Computed values

compound & symmetry & case & theory & remark & result & measured \\
\hline
In7Te10 & R32 & Sn at the In position (Sn_In) (site 1 of 3), 1 in 14 & HSE06 & doubtful: a missing or small moment may come from starting with too little spin, or none & calculated largest energy gap near the Fermi level 1.292 eV; calculated electronic gap between occupied and empty levels 0.000 eV & - \\
LiTiNO & Pmmn & neutral O monovacancy (V_O), 32-atom cell & HSE06 & doubtful: the moment doesn't fit the electron count, so bands are partly filled on this k-mesh & calculated largest energy gap near the Fermi level 1.322 eV; calculated electronic gap between occupied and empty levels 0.000 eV; total spin moment per cell 1 Bohr magnetons; maximum site-projected spin moment 0.124 Bohr magnetons & - \\
pyrite-type SnO2 & - & - & PBEsol & - & calculated largest energy gap near the Fermi level 0.805 eV; calculated electronic gap between occupied and empty levels 0.805 eV & SnO2 (P42/mnm): band gap = 3.6 eV (bulk) \\
TiMo2Se2Te4 & P3m1 & Br at the Te position (Br_Te) (site 2 of 4), 1 in 16 & HSE06 & - & calculated largest energy gap near the Fermi level 0.620 eV; calculated electronic gap between occupied and empty levels 0.000 eV; total spin moment per cell 0.989 Bohr magnetons; maximum site-projected spin moment 0.142 Bohr magnetons & - \\
beta-CuCNS & R3m & - & r2SCAN & - & calculated largest energy gap near the Fermi level 2.393 eV; calculated electronic gap between occupied and empty levels 2.393 eV & band gap = 3.6 eV (beta, hexagonal (rhombohedral), powder, UV-visible absorption) \\
SrV2O5 & P21/m & neutral O vacancy (next to 3 V), 32-atom cell & HSE06 & - & calculated largest energy gap near the Fermi level 2.225 eV; calculated electronic gap between occupied and empty levels 2.225 eV; total spin moment per cell 0.000 Bohr magnetons; maximum site-projected spin moment 0.777 Bohr magnetons & - \\
ordered Mg0.5Cd0.5S & P-4m2 & - & GW (G₀W₀@HSE06) & - & calculated largest energy gap near the Fermi level 3.673 eV; calculated electronic gap between occupied and empty levels 3.673 eV & - \\
ordered CsCl0.75Br0.25 & Cmmm & I at the Cl position (I_Cl) (site 2 of 2), 1 in 12 & WC & - & calculated largest energy gap near the Fermi level 4.347 eV; calculated electronic gap between occupied and empty levels 4.347 eV & - \\
Ca2CoCuN2 & Pmmm & neutral Co monovacancy (V_Co), 24-atom cell & HSE06 & doubtful & calculated largest energy gap near the Fermi level 1.377 eV & - \\
rhombohedral BaBiO3 & R-3 & Mg substituting for Bi (site 1 of 2), 12.5% Mg & HSE06 & - & calculated largest energy gap near the Fermi level 0.232 eV; calculated electronic gap between occupied and empty levels 0.000 eV & - \\
ordered Sn0.5Ge0.125Si0.375 & Amm2 & - & HISS & - & calculated largest energy gap near the Fermi level 0.773 eV; calculated electronic gap between occupied and empty levels 0.773 eV & - \\
La2BiFeO6 & R3 & neutral interstitial Cu (Cu_i), 30-atom cell & PBEsol & doubtful & calculated largest energy gap near the Fermi level 0.593 eV & - \\
ilmenite-type CaSnO3 & - & Ti at the Ca position (Ti_Ca), 1 in 8 & DSH & - & calculated largest energy gap near the Fermi level 4.152 eV; calculated electronic gap between occupied and empty levels 2.029 eV; total spin moment per cell 2 Bohr magnetons; maximum site-projected spin moment 1.537 Bohr magnetons & undoped CaSnO3 (R-3): band gap = 4.4 eV (powder, optical absorption) \\
In2GaP3 & Cm & neutral P vacancy (site 1 of 6), 36-atom cell & vdW-DF2 & - & calculated largest energy gap near the Fermi level 0.246 eV; calculated electronic gap between occupied and empty levels 0.000 eV & - \\
CaCdPH & P63mc & neutral Cd monovacancy (V_Cd), 32-atom cell & PBEsol & doubtful: the moment doesn't fit the electron count, so bands are partly filled on this k-mesh & calculated largest energy gap near the Fermi level 1.040 eV; calculated electronic gap between occupied and empty levels 0.000 eV & - \\
ordered Rb0.5K1.5AuP & Pm & neutral antisite Au on the Rb sublattice (Au_Rb), 32-atom cell & DD-r²SCANH & - & calculated largest energy gap near the Fermi level 2.011 eV; calculated electronic gap between occupied and empty levels 2.011 eV & - \\
FrICl2 & R-3m & Br substituting for I, 1 in 8 & r²SCAN+D4 & - & calculated largest energy gap near the Fermi level 2.365 eV; calculated electronic gap between occupied and empty levels 2.365 eV & - \\
MgCdHgTe3 & P-4m2 & neutral Cd vacancy, 24-atom cell & r2SCAN & - & calculated largest energy gap near the Fermi level 1.003 eV; calculated electronic gap between occupied and empty levels 0.000 eV & - \\
BaLa2S4 & I-42d & Sb at the S position (Sb_S), 1 in 16 & PBEsol & - & calculated largest energy gap near the Fermi level 0.691 eV; calculated electronic gap between occupied and empty levels 0.000 eV & - \\
Y3SbO7 & Cmcm & - & BLYP & - & calculated largest energy gap near the Fermi level 3.255 eV; calculated electronic gap between occupied and empty levels 3.255 eV & - \\
K2ZrF6 & C2/c & neutral K interstitial, 54-atom cell & RS-DDH & - & calculated largest energy gap near the Fermi level 6.857 eV; total spin moment per cell 1 Bohr magnetons; maximum site-projected spin moment 0.731 Bohr magnetons & - \\
Ba2Nb2O7 & Cmc21 & - & HSE06 & - & calculated largest energy gap near the Fermi level 4.437 eV; calculated electronic gap between occupied and empty levels 4.437 eV & - \\
CaSnS2 & P4/nmm & Ge substituting for Sn, 1 in 8 & LDA & doubtful: the k-points may have missed a band edge, or a crossing of bands & calculated largest energy gap near the Fermi level 0.413 eV; calculated electronic gap between occupied and empty levels 0.413 eV & - \\
C-type Lu2Si2O7 & - & vanadium at the Si position, 1 in 6 & DD-RSH-CAM & - & calculated largest energy gap near the Fermi level 6.872 eV; calculated electronic gap between occupied and empty levels 6.872 eV; total spin moment per cell 1 Bohr magnetons; maximum site-projected spin moment 0.823 Bohr magnetons & undoped Lu2Si2O7 (C2/m): optical gap = 7.15 eV (10 K, exciton peak in synchrotron VUV luminescence excitation) \\
InBr & Cmcm & - & r²SCAN+D3(BJ) & - & calculated largest energy gap near the Fermi level 0.915 eV; calculated electronic gap between occupied and empty levels 0.915 eV & band gap = 2.13 eV (an indirect exciton gap, at 2 K, by wavelength-modulated absorption, on a single crystal) \\
zinc-blende CdSe & F-43m & Ca substituting for Cd, 1 in 16 & HSE06 & - & calculated largest energy gap near the Fermi level 1.622 eV; calculated electronic gap between occupied and empty levels 1.622 eV & undoped CdSe (zincblende, F-43m): band gap = 1.7 eV (300 K) \\
Sr3WO6 & R-3 & Mo at the W position (Mo_W) (site 1 of 2), 1 in 4 & M05 & - & calculated largest energy gap near the Fermi level 5.118 eV; calculated electronic gap between occupied and empty levels 5.118 eV & - \\
monoclinic WO3 & P21/c & - & DD-PBE0 & - & calculated largest energy gap near the Fermi level 2.914 eV; calculated electronic gap between occupied and empty levels 2.914 eV & band gap = 2.6 eV (bulk) \\
TaNbO5 & C2 & N at the O position (N_O) (site 2 of 6), 5% N & GW (G₀W₀@r²SCAN) & - & calculated largest energy gap near the Fermi level 1.803 eV; calculated electronic gap between occupied and empty levels 1.408 eV & - \\
chalcopyrite CuGaS2 & I-42d & Fe at the Cu position (Fe_Cu), 1 in 8 & HSE06 & - & calculated largest energy gap near the Fermi level 1.242 eV; calculated electronic gap between occupied and empty levels 1.242 eV; total spin moment per cell 3 Bohr magnetons; maximum site-projected spin moment 2.721 Bohr magnetons & undoped CuGaS2 (chalcopyrite, I-42d): band gap = 2.43 eV (direct) \\
Hg2Zn4S5Se & P3m1 & neutral Hg monovacancy (V_Hg) (site 2 of 2), 36-atom cell & r²SCANh & doubtful: the run may have ended in a false, metastable or unconverged electronic or spin state & calculated largest energy gap near the Fermi level 0.985 eV; calculated electronic gap between occupied and empty levels 0.000 eV; total spin moment per cell 0.500 Bohr magnetons; maximum site-projected spin moment 0.086 Bohr magnetons & - \\
ordered Mg0.25Cd0.75Se0.25Te0.75 & Amm2 & neutral Te monovacancy (V_Te) (next to 3 Cd and 1 Mg), 32-atom cell & DSH & doubtful: the step to a band edge, which was taken from another method's bands, may not hold here & calculated largest energy gap near the Fermi level 2.202 eV; calculated electronic gap between occupied and empty levels 2.202 eV & - \\